crystal, symmetry, system, functional, result, experiment
BaGa2B2O7, Cmcm, -, "an estimate of Ce³⁺'s light (r2SCAN+U ΔSCF and a learned potential's force constants, scaled to measurement)", estimated Ce³⁺ 5d→4f emission energy 4.21 eV, -
Hg3BeSe4, I-42m, -, "r2SCAN+rVV10, without spin-orbit coupling, averaged at 300 K, over all directions", direction-averaged hole mass 0.57 mₑ, -
Co2VSi, Fm-3m, -, r2SCAN, largest local moment 1.20 Bohr magnetons; saturation magnetisation μ_0M_s 0.78 T; spin polarization ratio at the Fermi energy (absolute value) 100 %; energy advantage of parallel spin alignment over the best alternative arrangement 100 meV per magnetic atom, -
SrAcIn2, Fm-3m, -, r2SCAN, volumetric mass density 6.62 g cm⁻³; E_hull (compound itself excluded from the hull) 37 meV atom⁻¹; cohesive energy 3.08 eV per atom; DOS at the Fermi level 0.67 per eV per atom, -
Cs2MgTe2, Ibam, -, r2SCAN+rVV10, E_f -1.29 eV per atom, -
Sc8RePt2, C2/m, -, r2SCAN, V/N 20.7 Å^3/atom, -
Tl4CaCl6, R-3c, -, HSE06, calculated minimum direct band gap 4.52 eV, -
CoAl5, I4/mcm, temperature: 1600, "PET-MAD, by classical dynamics at 300 K", linear thermal expansion coefficient at 300 K from molecular dynamics with a universal interatomic potential 13.8 10⁻⁶/K, -
PbSn4Te5, I4/mmm, (110) slab, r2SCAN+rVV10, surface formation energy 0.30 J m-2, -
MgHg2Cd2Te5, I-4m2, interstitial Br, "r2SCAN+rVV10, against HSE06's band edges", "donor ionisation energy (E_C − E_D) 0.41 eV; acceptor energy level E_A measured from the top of the valence band 0.64 eV; min(E_T − E_V, E_C − E_T) for the deepest defect level 0.41 eV", -
Ba3ZnGe2, Pnma, -, r2SCAN+rVV10, E_f -0.58 eV per atom, -
CsBiO2, C2/c, "neutral O vacancy (V_O), O-rich", r2SCAN, formation energy 3.28 eV, -
Sc3Se4, I4/mmm, -, r2SCAN, E_f -1.91 eV per atom, -
ScFe6Ge6, P6/mmm, -, r2SCAN, largest local moment 2.51 Bohr magnetons; saturation magnetisation μ_0M_s 0.00 T; spin polarization ratio at the Fermi energy (absolute value) 0.00 %; energy advantage of parallel spin alignment over the best alternative arrangement -24 meV per magnetic atom, "ordered moment 1.52 μB (for Fe, 2 K, powder neutron diffraction)"
LiCd2GaS4, I-42m, -, r2SCAN, magnetic moment per atom 0.00 μB per atom, -
CaMg2Bi2, P3m1, -, r2SCAN, volumetric mass density 5.52 g cm⁻³; cohesive energy 2.49 eV per atom, "CaMg2Bi2 (Al2CaSi2 type, P-3m1): density 5.8 g/cm³ (direct density measurement)"